PET-OMat-S+D3(BJ) (machine-learned potential) predicts that a two-dimensional structure of 14H-CdI2 (thickness of 3 layers) has an energy of cleavage of 0.2 J/m². r²SCAN predicts that the (010) surface of GaAl2Bi3 in Imm2 (20.2 Å film) has a valence band maximum below the vacuum level of 4.4 eV. GGA-PBEsol predicts that the (110) surface of L10 CoPt in P4/mmm (5.6 Å film) has a mean density of states in a window of roughly ±0.2 eV centred on EF of 1.657 states/eV per atom, a near-EF spin polarization of -66.67 % and a largest local magnetic moment (spin contribution) of 2.014 μ_B. In the lab, NbSe2 (R3m) shows a = 3.459 Å (3R). In the lab, NbSe2 (hexagonal, high-temperature form) shows a density of 6.46 g/cm³. PBE+D3(BJ) gives 3R-NbSe2 a lattice parameter a of 3.416 Å, a lattice parameter c of 18.57 Å, a calculated density of 6.658 g/cm3, an average nearest-neighbor distance ⟨dNN⟩ of 2.590 Å and an average interlayer spacing of 6.191 Å. DFT-LDA gives the (11-20) surface of AlGa3As4 in R3m (10.0 Å thick) a valence band maximum below the vacuum level of 5.1 eV. GGA-PBEsol predicts that a neutral aluminum-on-titanium antisite (Al_Ti) in Al12MoNbTi2 in Pmmm (32-atom simulation cell, with respect to the elemental phases) has a defect formation enthalpy ΔHf of 2.9 eV. DFT-LDA gives the (001) surface of C49 TiSi2 in Cmcm (5.4 Å film) a mean density of states in a window of roughly ±0.2 eV centred on EF of 0.494 states/eV per atom. SCAN gives the (010) surface of In2AlPAs2 in Imm2 (6.2 Å film) (remark: doubtful: it includes the strain energy of another functional's geometry) a surface energy per unit area of 0.7 J/m². PBE0@PBE gives the (0001) surface of phenacite-type Ge3N4 (7.7 Å thick) a valence band maximum below the vacuum level of 7.2 eV. PET-OMAD-S (machine-learned potential) gives the (100) surface of ZrLi in P4/nmm (6.0 Å film) a surface energy per unit area of 1.2 J/m². As measured, the (10-10) surface of ZnO (P63mc) has an ionisation energy of 7.82 eV ((10-10) face). GGA-PBEsol predicts that the (10-10) surface of ZnO (11.2 Å thick) has a valence band maximum below the vacuum level of 5.8 eV. GGA-PBE gives a lead dopant on a gallium site (Pb_Ga) in a sheet of GaInTe2 (substitution level 1/9) a lattice parameter a of 4.293 Å, a thickness excluding van der Waals radii of 5.571 Å, a mean distance between the dopant and its 4 nearest neighbours of 3.042 Å and a relative change in area per atom of 1.740 %. GGA-PBE gives C substituting for N in willemite-II Si3N4 in I-43d (3.12% C) (remark: doubtful) a total magnetization of the cell of 1 μ_B and a largest local magnetic moment (spin contribution) of 0.372 μ_B. GW (G₀W₀@PBE) gives Al2SbAs in P-4m2 a calculated band gap of 1.3 eV. r2SCAN+SOC predicts that the (100) surface of Ge2SiC in Pmn2_1 (9.3 Å thick) (remark: doubtful: it includes the strain energy of another functional's geometry) has a surface energy per unit area of 1.4 J/m². GGA-PBEsol predicts that a neutral Ga vacancy (site 3 of 3) in Ga3Al3P5As in P3m1 (36-atom cell, from the pure elements) (remark: doubtful) has a defect formation enthalpy ΔHf of 4.2 eV. DFT-LDA predicts that a cadmium dopant on a mercury site (Cd_Hg) in Ti3Hg in Pm-3m (substitution level 1/8) has a substitution energy E_sub of 0.6 eV. GGA-PBEsol gives the (100) surface of SnGe3 in Pmn21 (8.4 Å film, hydrogen-capped) a valence band maximum below the vacuum level of 4.7 eV. HSE predicts that a nitrogen dopant on an oxygen site (N_O) (site 3 of 5) in Zn7MgO8 in Amm2 (6.25% N doping) has a calculated width of the largest electronic gap close to EF of 1.566 eV, a calculated ε(lowest unoccupied) − ε(highest occupied) of 0.000 eV, a total magnetization of the cell of 1 μ_B and a largest local magnetic moment (spin contribution) of 0.494 μ_B. GGA-PBEsol predicts that Pb4S3Se in Pmmm has a K0 of 58 GPa. LDA (VWN) predicts that CdZr3 in Pm-3m has a mean density of states in a window of roughly ±0.2 eV centred on EF of 0.914 states/eV per atom. GGA-PBE gives a neutral Mg vacancy in wurtzite MgTe in P63mc (36-atom cell, Mg-rich) a defect formation enthalpy ΔHf of 4.0 eV. GGA-PBEsol predicts that GaB2Al3As6 in P31m has a calculated density of 4.418 g/cm3, an average nearest-neighbor distance ⟨dNN⟩ of 2.235 Å, a lattice parameter a of 6.531 Å, a lattice parameter c of 6.326 Å, a Ga–neighbour distance averaged over the 4 closest atoms of 2.530 Å and a B–neighbour distance averaged over the 4 closest atoms of 2.147 Å. r2SCAN+D3(BJ) predicts that a two-dimensional structure of GaInSSe in R3m (1 monolayer) has an average nearest-neighbor distance ⟨dNN⟩ of 2.491 Å, a thickness excluding van der Waals radii of 4.969 Å and a lattice parameter a of 3.804 Å. HSE gives a neutral scandium-on-aluminum antisite (Sc_Al) in AlGa2ScN4 in P-42m (32-atom supercell) a calculated width of the largest electronic gap close to EF of 3.860 eV and a calculated ε(lowest unoccupied) − ε(highest occupied) of 3.860 eV. HSE06@PBE gives the (11-20) surface of Li2TaNbO6 in R-3 (10.4 Å film) (remark: doubtful: the cells may differ in a second way, such as a distortion that only some of them made, so their differences needn't come from the stated change) a calculated direct gap Eg,dir of 5.177 eV. GGA-PBEsol gives a niobium dopant on a tantalum site (Nb_Ta) in PbTaS2 in P6_3/mmc (12.5% Nb doping) a mean distance between the dopant and its 6 nearest neighbours of 2.468 Å. rSCAN predicts that WSnO5 in Pm has a calculated band gap of 2.0 eV. rVV10 gives a silicon dopant on a gallium site (Si_Ga) in GaIn3Se3S in P3m1 (substitution level 1/4) (remark: doubtful) a total magnetization of the cell of 0.187 μ_B and a largest local magnetic moment (spin contribution) of 0.019 μ_B. GGA-PBEsol gives the (110) surface of AgNaCl2 in P4/mmm (8.3 Å thick) a surface energy per unit area of 0.2 J/m². rev-vdW-DF2 predicts that a tin dopant on a bismuth site (Sn_Bi) in GeBi2Te4 in R-3m (substitution level 1/8) has a lattice parameter a of 4.338 Å, a lattice parameter c of 41.37 Å, a mean distance between the dopant and its 6 nearest neighbours of 3.149 Å and a relative variation of the volume per atom of -1.228 %. MACE-MPA-0 (machine-learned potential) gives RbCsSe3 in Cmc2_1 a K0 of 11 GPa.